- tetragonal Ni4Ru(1 1 0) (I4/m), slab thickness = 7.9 Å: HSE06 density of states within about 0.2 eV of the Fermi energy 0.646 states/eV per atom
- cubic Cu3MoTe4 (P-43m), tellurium-site selenium, 1 out of 16: HSE06 density of states within about 0.4 eV of the Fermi energy 0.560 states/eV per atom
- tetragonal Zn3Mg5O8 (I4/mmm), magnesium-site copper (site 2 of 2), 1 out of 10: HSE06 (remark: doubtful) calculated widest gap in the density of states around E_F 3.063 eV
- CuAu-type PtNi, nickel-site aluminum, 1 out of 16: SOGGA density of states within about 0.4 eV of the Fermi energy 1.459 states/eV per atom, spin polarization near E_F -35.15 %, total spin moment per cell 15.05 μ_B, maximum site-projected spin moment 0.712 μ_B
- tetragonal RhSrGe3(1 0 0) (I4mm), slab thickness = 4.4 Å: r²SCAN+SOC (remark: doubtful: it includes the strain energy of another functional's geometry) surface formation energy 0.92 J m-2
- Na2ThF6 (P-31m), neutral Na vacancy, 27-atom cell: r2SCAN mean outward NN displacement Δr around the defect 0.108 Å, max. displacement of host atoms 0.154 Å
- Pb3Sn2S3Se2 (I4mm), (110) surface, 11.8 Å film: SCAN E_vac − E_VBM 4.53 eV
- scheelite-type calcium molybdate: HSE06 calculated minimum direct band gap 4.827 eV; vs observed: band gap = 3.87 eV (powder, optical band gap)